First-principles data

- 1T-chromium ditelluride: r²SCAN+SOC magnetocrystalline anisotropy coefficient -2.39 MJ/m³, magnetocrystalline anisotropy (MCA) -1.2 meV per magnetic atom, magnetization due to electron spin 0.38 T [measured: saturation moment per atom 0.7 μB (magnetisation)]